Computed values

In experiments on NiZn (P4/mmm), the volume is 12.19 Å³/atom (diffraction). With LAK, we obtain for L10 NiZn a volume of 12.2 Å³ per atom.

Calculations on BiCe2O6Ru in P4/mmm, no. 123 with SevenNet-0 (machine-learned potential) yield a volume of 15.1 Å³ per atom.

Calculations on MoAg in P21/m with r²SCAN yield a volume of 16.5 Å³ per atom.

Calculations on CoGe2Ni3Si2 in Pm, no. 6 (ε_[010] = +3%, uniaxial) with PBEsol yield an a-axis lattice constant of 5.164 Å, a b lattice parameter of 3.376 Å, a lattice parameter c of 5.684 Å, a theoretical density of 7.313 g cm⁻³, an average nearest-neighbor distance of 2.286 Å and a shortest bond length from Co to its first coordination sphere of 2.280 Å.

With HSE06@PBE, we obtain for Cd2STe2Zn in Imm2, no. 44 (-2% equibiaxial strain in (001)) a computed lowest direct bandgap of 1.423 eV.

Calculations on Al5P4As in Imm2 with PBE+D3(BJ) yield a hole effective mass m_h* harmonically averaged over directions of 0.444 mₑ.

Calculations on GeMoSi in Cmmm, no. 65 (ε_[001] = +2.4%, uniaxial) with PBE (remark: doubtful) yield an electronic DOS in a window of about ±0.2 eV centered on the Fermi energy of 0.136 states/eV per atom.

Calculations on AgBaF7V in C2, no. 5 with r²SCAN yield a largest on-site spin moment of 1.070 μ_B.